- LuNiSi (1 0 1) (Pnma), spin polarization neglected: DFT-r2SCAN work function φ 3.12 eV
- SbS (P-3m1): r2SCAN's bands fitted to HSE06's (with spin-orbit coupling) HSE06+SOC band gap of the bands used (negative for band overlap) 0.05 eV
- NaInS<sub>2</sub> (R-3m): DFT-HSE06 theoretical E<sub>g</sub> (direct) 3.02 eV
- InSb2O6 (P-31m): r2SCAN+rVV10 theoretical density 6.59 g/cm³, E<sub>compound</sub> − E<sub>competing</sub> phases 167 meV per atom, atomisation energy per atom 4.37 eV atom⁻¹, Fermi-level density of states 0.13 per eV per atom
- AlC<sub>2</sub>P (I-42d), temperature: 300, grain: 20, mass of: P, mass: 14.8: Boltzmann equation in r2SCAN, with P's mass set to 14.8 Tr(κ<sub>ph</sub>)/3 at room temperature from the phonon Boltzmann equation at the r2SCAN level, with one atomic species assigned a different mass 205.07 W/(m K), largest eigenvalue of κ<sub>lat</sub> (r2SCAN, phonon BTE, T = 300 K, one element's mass altered) 206.44 W/(m K), r2SCAN BTE phonon thermal conductivity κ<sub>ph</sub> in the direction of poorest heat conduction at room temperature, with one element assigned a different mass 202.32 W/(m K), r2SCAN-BTE phonon thermal conductivity anisotropy factor (highest/lowest direction) at room temperature after changing the atomic mass of one element 1.02, r2SCAN BTE isotope-pure κ<sub>ph</sub> at room temperature, averaged over directions, with one element assigned a different mass 205.88 W/(m K), mean relative phonon linewidth at room temperature (BTE, r2SCAN, one element's mass changed) 0.16 %
- BeSnSb<sub>2</sub> (I-42d): DFT-HSE06 theoretical E<sub>g</sub> (direct) 0.79 eV
- strontium tungstate (SrWO<sub>4</sub>) (P2<sub>1</sub>/c): DFT-r2SCAN bulk modulus 55 GPa [measured: SrWO4 (scheelite, I41/a): bulk modulus 63 GPa (powder, ADXRD in diamond-anvil cell)]
- Cs2PbCl2F2 (I4/mmm): r2SCAN+rVV10 modulus of rigidity (G) 11 GPa, Young modulus 30 GPa
- Fe<sub>2</sub>CoAs<sub>2</sub>P<sub>4</sub> (P-1): DFT-r2SCAN ΔH<sub>f</sub> -0.35 eV atom⁻¹
- La<sub>3</sub>Ga<sub>2</sub>AlCr<sub>2</sub>O<sub>12</sub> (I4<sub>1</sub>/acd): DFT-r2SCAN V/N 12.5 Å³/atom
- SrMo5O8 (P21/c), temperature: 900, bands: hse06, doping: 19: r2SCAN's bands fitted to HSE06's (with spin-orbit coupling) HSE06+SOC band gap of the bands used (negative for band overlap) 0.67 eV
- Mo<sub>3</sub>Tc<sub>2</sub>Si<sub>3</sub> (Fmmm): DFT-r2SCAN magnetic moment per atom 0.00 Bohr magnetons per atom